Calculated properties

At the DFT (PBEsol) level, orthorhombic Rb2Pd3Se4 (space group Fddd) ((001) biaxial strain, ε = +1.5%) shows an a of 6.444 Å, a b-axis length of 11.24 Å, a cell length c of 26.53 Å, a volumetric mass density of 5.571 g cm⁻³, a ⟨dNN⟩ of 2.707 Å and a shortest center-to-vertex distance in the Se coordination polyhedron of 2.458 Å. When Rb2Pd3Se4 (orthorhombic Fddd, layered kagome) is measured, a = 11.075, b = 27.094, c = 6.355 Å (powder XRD, on the paper's own axes).
At the DFT (PBEsol) level, Zr2AlN MAX phase shows an a of 3.223 Å, a cell length c of 14.32 Å, a volumetric mass density of 5.761 g cm⁻³, a ⟨dNN⟩ of 2.429 Å, a shortest center-to-vertex distance in the Zr coordination polyhedron of 2.248 Å and a d_max from Zr to its first coordination shell of 2.248 Å.
According to r²SCAN+D3(BJ), SiF4 (space group I4/mmm) (at 2 GPa) has an a of 3.542 Å, a volumetric mass density of 3.571 g cm⁻³, a ⟨dNN⟩ of 1.660 Å and a ⟨dNN⟩ (Si site, 6-fold coordination) of 1.709 Å. Experiment gives SiF4 (I-43m) at ambient pressure a density of 2.18 g/cm³.
According to DFT (PBEsol), monoclinic Cu2PbZrTe4 (space group Pm) has an a of 6.671 Å, a b-axis length of 4.185 Å, a cell length c of 7.579 Å, a volumetric mass density of 7.348 g cm⁻³, a ⟨dNN⟩ of 2.644 Å and an angle β between the conventional lattice vectors a and c of 91.27 deg.